First-principles data

anatase TiO2 in I4_1/amd
functional: AM05
average volume per atom: 11.4 Å^3/atom
observed: volume = 11.17 Å³/atom (diffraction)

HfWZr2C4 in Pmmm
functional: PET-OMat-S (machine-learned potential)
lowest optical phonon frequency at Γ (imaginary shown as negative): 80.74 cm⁻¹

ZrIr2SSe5 in Cm, at 1.5 gigapascals
functional: rVV10
electronic DOS in a window of about ±0.2 eV centered on the Fermi energy: 0.509 states/eV per atom

Ba2MgS2Br2 in I4/mmm, (100) biaxial strain, ε = -2%
functional: PBEsol
total energy per atom referenced to zero strain: 6.244 meV per atom
avg. in-plane stress (+ = tension): -1.846 GPa

HfCu2 in P6/mmm
functional: HSE06
remark: doubtful: it includes the strain energy of another functional's geometry
heat of formation: -0.06 eV atom⁻¹

NiCu7 in Fm-3m, on the lattice of PdCu7
functional: r2SCAN
average distance from each atom to its closest neighbor: 2.566 Å
average nearest-neighbor distance at the 12-coordinate Ni site: 2.566 Å

TlHfS2Cl in P2_1/m
functional: PET-OMAD-S (machine-learned potential)
Voigt–Reuss–Hill shear modulus: 12.88 GPa
aggregate Young's modulus Y (VRH): 33.66 GPa
polycrystalline Poisson's ratio ν (Hill average): 0.306
aggregate compressional wave velocity VP: 2.710 km s⁻¹
aggregate shear-wave velocity VS: 1.432 km s⁻¹
θD^el: 161.9 K

Mo5S2Se6Te2 in P3m1, on the lattice of Hf5S2Se6Te2
functional: r2SCAN+rVV10
electronic DOS in a window of about ±0.4 eV centered on the Fermi energy: 0.575 states/eV per atom
spin polarisation near the Fermi level: 90.16 %
maximum spin magnetic moment on a single atom: 1.951 μB

SrMgZn3 in I-4m2
functional: PBEsol
c-axis resistivity scaling figure of merit (ρ0λ): 11.80 10⁻¹⁶ Ω m²

Xe in P63/mmc
functional: r2SCAN+D3(BJ)
remark: without LO-TO splitting
highest phonon wavenumber at q = 0 (without LO–TO splitting): 41 cm⁻¹

Ga5N4As in Imm2
functional: r2SCAN
average volume per atom: 13.2 Å^3/atom

WMoRu in P4/nmm
functional: LDA
electronic DOS in a window of about ±0.2 eV centered on the Fermi energy: 0.707 states/eV per atom

Hf2NbV5S12 in P1, biaxially strained by +3.6% in the (001) plane, cell otherwise fixed
functional: PBEsol
lowest optical phonon frequency at Γ (imaginary shown as negative): 60.39 cm⁻¹

MgScPtAu in F-43m, on the lattice of MgScPtCu
functional: PBEsol
lowest optical phonon frequency at Γ (imaginary shown as negative): 87.46 cm⁻¹

TiMnTe4 in P-3m1
functional: HSE06
electronic DOS in a window of about ±0.2 eV centered on the Fermi energy: 0.382 states/eV per atom
spin polarisation near the Fermi level: 70.20 %
maximum spin magnetic moment on a single atom: 3.984 μB

MgCd2WO6 in R3, shear strain of +4.5% between the [0001] and [11-20] directions
functional: PBEsol
lowest optical phonon frequency at Γ (imaginary shown as negative): 41.48 cm⁻¹
average electronic part of the relative permittivity: 5.523
directionally averaged long-wavelength refractive index: 2.350